Simulation summary

GeBi2Se4, sheet; r2SCAN (remark: doubtful); electron affinity: 5.73 eV
PbO-type iron monotelluride; rev-vdW-DF2; volume: 21.1 Å³ per atom [measured: FeTe (P63/mmc): volume 17.67 Å³/atom (diffraction)]
Ga₂PBr (space group R3m, No. 160); PBE0@PBE; calculated smallest direct gap: 2.648 eV
Bi₂CoGeO₆ (space group R3, No. 146), -0.75% biaxial strain in the (0001) plane; LDA; net magnetic moment: 0.30 μB per atom
ordered InP₀.₈As₀.₂ (space group Imm2, No. 44); GFN1-xTB (tight binding); bulk modulus: 64 GPa
VSi5C6 (space group P3m1); PET-OMat-S (machine-learned potential) (remark: without LO-TO splitting); highest zone-center phonon frequency: 881 cm⁻¹
LaK₃I₆ (space group Fm-3m, No. 225); SevenNet-0 (machine-learned potential); formation energy: -1.56 eV per atom
ordered Sc₀.₂₅Ga₀.₅Al₀.₂₅N (space group Pm, No. 6), -2% uniaxial strain along [010]; PBE; lattice constant a: 5.276 Å; lattice constant b: 3.203 Å; lattice constant c: 5.709 Å; density: 4.603 g/cm³; mean distance to the nearest neighbour: 1.944 Å; shortest distance from Al to its first shell of neighbours: 1.889 Å
ordered CdSe₀.₅S₀.₅ (space group P-4m2, No. 115), +1.5% biaxial strain in the (001) plane; HSEsol; calculated band gap: 1.51 eV
CoCuIn3 (space group P3m1); LDA; density of states within about 0.2 eV of the Fermi level: 0.397 states/eV per atom
MoTi₂GeSi₅ (space group Cm, No. 8); PBEsol; formation energy: -0.49 eV per atom
TaLaSr₂N₄ (space group C2/m, No. 12); PBE; formation energy: -1.03 eV per atom